cubic Li2RhGa intermetallic [F-43m] by LAK (remark: doubtful) -> real part of the complex refractive index at 193 nm 1.306
orthorhombic gold indium antimonide Au4In3Sb [Pmm2], Ag atom occupying an Au lattice site (Ag_{Au}) (next to 2 Au, 3 In and 4 Sb), substituted fraction x = 1/16 by DFT (r2SCAN) -> length of lattice vector a 3.911 angstrom, length of lattice vector b 4.136 angstrom, cell length c 10.67 angstrom, average distance from the dopant site to its 9 nearest neighbors 2.976 angstrom, relative change in volume per atom 0.123 %
Sc2Co3Al [P63/mmc], (10-10) surface, 13.0 Å film by DFT-PBEsol (remark: doubtful: the cells may be in different spin or electronic states, so their differences needn't come from the stated change) -> net magnetic moment μ 0.11 Bohr magnetons per atom
Ta8Cr [I4/mmm], (110) surface, 6.9 Å film by DFT-PBEsol -> surface energy 2.62 J m-2
trigonal As2Se3 [P-3m1], 2D slab, N = 2 layers by DFT (LDA) -> conduction-band effective mass 0.09 m_e
Co2B [I4/mcm], Na substituting for Co, 1 in 16 by MACE-MPA-0 (machine-learned potential) -> ΔE_sub 3.19 eV
orthorhombic barium lithium copper arsenide Ba2LiCuAs2 [Amm2] by PET-MAD-S 1.6 (machine-learned potential) -> heat of formation -0.95 eV per atom
hexagonal lanthanum rhodium germanide La2Rh3Ge [P6_3/mmc] by PBEsol+DMFT -> calculated band gap 0.00 eV
tetragonal strontium yttrium tantalum oxide Sr2YTaO6 [I4/m] by DFT-PBEsol -> volume per atom 14.0 Å³/atom; vs observed: Sr2YTaO6 (P21/c): volume = 14.04 Å³/atom (293 K, diffraction)
chalcopyrite Ga2AsSb, Ge atom occupying an As lattice site (Ge_{As}), substituted fraction x = 1/8 by AM05 -> calculated electronic gap between occupied and empty levels 0.000 eV
Ti6NO [R-3], neutral Ti vacancy, 32-atom cell, from the pure elements by rMS-RPBEl (remark: doubtful: it includes the strain energy of another functional's geometry) -> E_form 3.14 eV
(010) orthorhombic zinc vanadium oxide ZnVO3 surface [Cmcm], slab thickness = 5.1 Å by HSEsol -> electron affinity 4.10 eV